Calculated properties

CdSb2 [Pna21]; M06-SX; computed minimum direct band gap 1.262 eV
ordered Cd0.75Zn0.25Se [R3m], 2 GPa; GGA-PBEsol; computed minimum direct band gap 0.585 eV
YOF [P4/nmm]; HSE; computed minimum direct band gap 4.338 eV; vs experimental value: YOF (R-3m): band gap = 7.2 eV (powder)
SnPtS4 [Imma], constrained to the SnPtSe4 lattice; GW (G0W0 from r²SCAN); computed minimum direct band gap 2.063 eV
lithium orthoniobate [I4/mmm]; evGW0@PBEsol; computed minimum direct band gap 3.224 eV
CsHF [C2/m], 3 GPa; DFT-LDA; computed minimum direct band gap 6.008 eV
CuAl3N2S2 [P-4m2]; GGA-PBEsol; computed minimum direct band gap 0.833 eV
FrGaO2 [I-42d], on the lattice of FrInO2; r²SCAN0 (remark: doubtful); computed minimum direct band gap 4.470 eV
Se4O9 [R-3], ε_biax = -3% in the (0001) plane, all other strains zero; HSE06+D3(BJ); computed minimum direct band gap 3.670 eV
B1 zinc oxide, uniaxially strained by +1% along [001], zero transverse strain; HSE; computed minimum direct band gap 3.787 eV; energy difference ΔE with respect to the unstrained lattice 0.748 meV per atom; uniaxial tensile stress (negative in compression) 2.410 GPa; vs experimental value: unstrained ZnO (wurtzite, P63mc): band gap = 3.37 eV (bulk)
CaCu2SiS4 [I-42m], +1.6% uniaxial strain along [100]; HSE; computed minimum direct band gap 3.280 eV; energy difference ΔE with respect to the unstrained lattice 0.747 meV per atom; uniaxial tensile stress (negative in compression) 0.761 GPa
AlB3N4 [P-43m]; HSE06@PBE; computed minimum direct band gap 5.002 eV
ordered Mg0.5Zn0.5Te [P-4m2], +1.2% [001] uniaxial strain; DD-r²SCANH; computed minimum direct band gap 2.833 eV
ordered Ga0.5Al0.5N [Pmc21], ε_biax = -3% in the (001) plane, all other strains zero; DD-RSH-CAM; computed minimum direct band gap 5.437 eV
YLuPBiO8 [I-4m2]; r²SCAN+D3(BJ); computed minimum direct band gap 1.818 eV
barium zincate [Cmcm], under biaxial strain of -1% in the (001) plane; M06-SX; computed minimum direct band gap 4.296 eV